w-BN in P63mc | LDA | lowest zone-center optical phonon frequency (negative if imaginary) 475.0 cm⁻¹
cubic NiCoMoTi in F-43m | PET-OMat-S (machine-learned potential) (remark: without LO-TO splitting) | highest optical phonon frequency at Γ 234 cm⁻¹
orthorhombic BST 50/50 in Amm2, -3% equibiaxial strain in (001) | PBE | a 3.837 Å | unit-cell edge length b 7.677 Å | cell parameter along the c axis 9.164 Å | density 5.125 g/cm³ | mean nearest-neighbor separation 2.024 Å | shortest Ba–X distance (X in the first shell) 2.687 Å
monoclinic SnPdAg2 in Pm | PBE+SOC | N(E) within ~0.2 eV of E_F 0.389 states/eV per atom
rhombohedral GeSi5N8 in R-3m, +0.8% equibiaxial strain in (0001) | PBE | lattice strain Δd/d_0 of the (0001) planes -0.184 %
cubic Cd3ZnTe4 in P-43m, [110] axis strained uniaxially by -1.2% | LDA | calculated bandgap 0.7 eV
orthorhombic Ga4P3Sb in Amm2, [100] axis strained uniaxially by +0.5% | PBEsol | cell volume per atom 23 Å³/atom
rhombohedral WNi2CoO6 in R3 | LAK | maximum atom-resolved spin moment 2.648 μB
rock salt gallium(III) phosphide | PBEsol | cell volume per atom 16 Å³/atom; vs measured: GaP (F-43m): volume 20.24 Å³/atom (diffraction)
tetragonal Hf2SrBaO6 in P4/mmm, -1.5% equibiaxial strain in (001) | r²SCAN | average in-plane stress (tensile positive) -6.648 GPa
rhombohedral NiPt3Te4 in R3m | rev-vdW-DF2 | N(E) within ~0.2 eV of E_F 0.489 states/eV per atom
TaSbO5 in Pm | PET-MAD-S 1.6 (machine-learned potential) (remark: without LO-TO splitting) | highest optical phonon frequency at Γ 884 cm⁻¹
InGaO3 in R32 | PBEsol | cell volume per atom 11 Å³/atom; vs measured: InGaO3 (P63/mmc): volume 11.42 Å³/atom (diffraction)
orthorhombic SnTi3, [010] axis strained uniaxially by +2% | r²SCAN | a 5.701 Å | unit-cell edge length b 10.71 Å | cell parameter along the c axis 4.712 Å | density 6.056 g/cm³ | mean nearest-neighbor separation 2.803 Å | shortest Ti–X distance (X in the first shell) 2.751 Å; vs measured: SnTi3 (Cmcm): a = 5.87, b = 10.37, c = 4.76 Å (93 K, powder X-ray diffraction, on the paper's own axes); unstrained SnTi3 (P63/mmc): density 6 g/cm³
tetragonal Sn2ZrBa3O9 in P4/mmm, [001] axis strained uniaxially by +1% | PBEsol | cell volume per atom 14 Å³/atom
InSbSeTe2, sheet | LAK | formation energy from the elements -0.3 eV/atom
Fe in Im-3m, +1.6% biaxial strain in the (001) plane | r²SCAN | magnetization M 2.5 μ_B/atom; vs measured: unstrained Fe (Im-3m): saturation moment per atom 2.2 μB (bulk)
monoclinic SnGe in C2/m | PBEsol (remark: doubtful) | mean Fermi speed 8.693 10⁵ m/s
trigonal Ru2HfN3 in P-3m1 | PET-OMat-S (machine-learned potential) (remark: without LO-TO splitting) | highest optical phonon frequency at Γ 600 cm⁻¹
rhombohedral Zr3HfC3N in R3m | PET-OMat-S (machine-learned potential) | cell volume per atom 13 Å³/atom
SrCaPb2O6 in P4/mmm | revTPSS (remark: doubtful: it includes the strain energy of another functional's geometry) | formation energy from the elements -1.6 eV/atom
CoNi2Cu3Sn2 in Pm, +3% uniaxial strain along [100] | PW91 | N(E) within ~0.2 eV of E_F 0.601 states/eV per atom
tetragonal NbInSr3O7 in I4mm | PBE+rVV10L | calculated bandgap 0.0 eV
monoclinic RuVCa2O6 in P21/c | r²SCAN | maximum atom-resolved spin moment 1.290 μB